{"compound": "KVSe2", "space_group": "C2/c", "system": "(001) surface, 7.8 Å film", "method": "PBEsol", "computed band gap E_g [eV]": 0.27}
{"compound": "zinc-blende ZnS", "space_group": "F-43m", "system": "(110) slab, 9.5 Å slab", "method": "rev-vdW-DF2", "electron affinity (EA) [eV]": 3.91, "experiment": "electron affinity 3.8 eV ((110) face, photoemission ionisation energy minus band gap)"}
{"compound": "rhombohedral ordered Hg0.8Cd0.2Se0.2Te0.8", "space_group": "R3m", "method": "Stillinger-Weber (force field)", "cell volume per atom [A^3/atom]": 32.6}
{"compound": "rock-salt TiN", "system": "(001) slab, 4.2 Å slab", "method": "r²SCAN", "remark": "doubtful: it includes the strain energy of another functional's geometry", "surface formation energy [J m-2]": 1.51}
{"compound": "tetragonal TiTaAl6", "space_group": "P4/mmm", "system": "Sc-for-Ti substitution (ScTi), doped at 1 in 4, biaxially strained by +1% in the (001) plane", "method": "PBE", "lattice parameter a [Å]": 3.887, "unit-cell parameter c [Å]": 8.641, "average of the 12 shortest interatomic distances from the doping site [Å]": 2.884, "relative change in mean atomic volume [%]": 0.708}
{"compound": "orthorhombic GaAlNP", "space_group": "P222_1", "method": "LDA", "Γ-point frequency of the computational cell's topmost phonon branch [cm⁻¹]": 558.0}
{"compound": "Pb2HfTiO6", "space_group": "P4mm", "system": "neutral O vacancy (next to 1 Hf), 30-atom cell, from the pure elements", "method": "PBEsol", "remark": "doubtful: it includes the strain energy of another functional's geometry", "E_f [eV]": 5.23}
{"compound": "cubic Ge3As4", "space_group": "P-43m", "method": "PBE0@PBE", "computed maximum gap around the Fermi energy [eV]": 1.181, "computed energy gap between occupied and unoccupied states [eV]": 1.181}
{"compound": "tetragonal ZnInGaTe4", "space_group": "I-4", "method": "PBE", "hole effective mass (harmonic mean over directions) [m₀]": 0.210}
{"compound": "tetragonal Li4NF", "space_group": "I4_1/a", "method": "LAK", "effective mass of electrons [m₀]": 0.52}
{"compound": "CdMgZnO3", "space_group": "P1", "method": "MACE-MPA-0 (machine-learned potential)", "speed of sound (shear waves, polycrystal) [km/s]": 2.458, "elastic Debye temperature θ_D [K]": 343.9}
{"compound": "Na6S5O", "space_group": "P31m", "system": "neutral S vacancy (site 2 of 3), 36-atom cell", "method": "HSE06@PBE", "computed maximum gap around the Fermi energy [eV]": 2.452, "computed energy gap between occupied and unoccupied states [eV]": 2.452}
{"compound": "tetragonal Ag2LiZn", "space_group": "P4/mmm", "method": "r²SCAN", "ρ [g/cm3]": 7.832, "mean distance to the closest neighbouring atom [Å]": 2.707, "average distance d_avg from Zn to the 8 nearest atoms [Å]": 2.707, "average distance d_avg from Li to the 8 nearest atoms [Å]": 2.707}
{"compound": "rhombohedral GeSiCSn", "space_group": "R3m", "method": "SevenNet-l3i5 (machine-learned potential)", "formation energy from the elements [eV/atom]": 0.34}
{"compound": "cubic AlN", "space_group": "F-43m", "system": "(110) slab, 7.8 Å slab", "method": "LDA", "electron affinity (EA) [eV]": 3.16, "experiment": "AlN (phase not stated): electron affinity 1.9 eV (clean surface, approximate)"}
{"compound": "rhombohedral InAlO3", "space_group": "R3c", "system": "(11-20) slab, 10.4 Å slab", "method": "PBE", "electron affinity (EA) [eV]": 4.84}
{"compound": "Ta2Nb13C6N9", "space_group": "Cm", "system": "far pair", "method": "r²SCAN", "lattice parameter a [Å]": 7.722, "length of lattice vector b [Å]": 8.979, "unit-cell parameter c [Å]": 10.03, "shortest Ta···Ta pair distance d_min [Å]": 5.162}
{"compound": "BaTiTe3", "space_group": "P63/mmc", "method": "PBE", "D(E) averaged from about 0.4 eV below to about 0.4 eV above E_F [states/eV per atom]": 0.496}
{"compound": "Sn3S4Se2", "system": "2D sheet", "method": "PBEsol", "computed maximum gap around the Fermi energy [eV]": 1.002, "computed energy gap between occupied and unoccupied states [eV]": 1.002}
{"compound": "marcasite-type RuAs2", "space_group": "Pnnm", "system": "Mn-for-Ru substitution (MnRu), 1/8 substitution", "method": "PET-OMat-S+D3(BJ) (machine-learned potential)", "ΔE_sub [eV]": 0.48}
{"compound": "trigonal Mg3P2", "space_group": "P-3m1", "system": "(11-20) slab, 12.4 Å slab", "method": "LAK", "IP [eV]": 4.55}
{"compound": "TaNbP2", "space_group": "Imm2", "system": "W substituting for Ta, 1 in 9", "method": "MACE-MPA-0 (machine-learned potential)", "ΔE_sub [eV]": 0.94}
{"compound": "CoCu", "space_group": "P-6m2", "system": "(11-20) surface, 4.9 Å film", "method": "PBEsol", "D(E) averaged from about 0.2 eV below to about 0.2 eV above E_F [states/eV per atom]": 1.105, "spin polarization near E_F [%]": -70.52, "maximum local spin moment [Bohr magnetons]": 1.833}
{"compound": "rhombohedral Nb2WMo2", "space_group": "R-3m", "system": "(0001) slab, 4.6 Å slab", "method": "PBEsol", "WF [eV]": 3.67}
{"compound": "tetragonal Ba2CaMoO6", "space_group": "I4/m", "system": "neutral Mo vacancy (VMo), 40-site supercell, all Δμ = 0 relative to the elemental phases", "method": "r²SCAN", "remark": "doubtful: it includes the strain energy of another functional's geometry", "E_f [eV]": 17.63}
{"compound": "tetragonal Ga2AlBi3", "space_group": "I-4m2", "system": "(100) slab, 9.0 Å slab", "method": "PBEsol", "IP [eV]": 4.19}
{"compound": "RuNi", "space_group": "P4/mmm", "method": "PBE", "formation energy from the elements [eV/atom]": 0.16}
{"compound": "tetragonal PtAu", "space_group": "P4/mmm", "method": "EAM (force field)", "elastic Debye temperature θ_D [K]": 181.1}
{"compound": "hexagonal ordered InSe0.5S0.5", "space_group": "P6_3mc", "system": "2D sheet, 1 layer thick", "method": "r²SCAN+D3(BJ)", "cleavage energy [J m-2]": 0.26}
{"compound": "orthorhombic Li3Au2F5", "space_group": "Immm", "method": "PBE", "remark": "doubtful: it includes the strain energy of another functional's geometry", "formation energy from the elements [eV/atom]": -2.10}
{"compound": "monoclinic TiSnS4", "space_group": "C2/m", "method": "LDA", "D(E) averaged from about 0.2 eV below to about 0.2 eV above E_F [states/eV per atom]": 0.199}
{"compound": "LaCl3", "system": "(0001) thin film, thickness ≈ 9 Å, I substituted for the outermost Cl", "method": "WC", "computed band gap E_g [eV]": 2.18}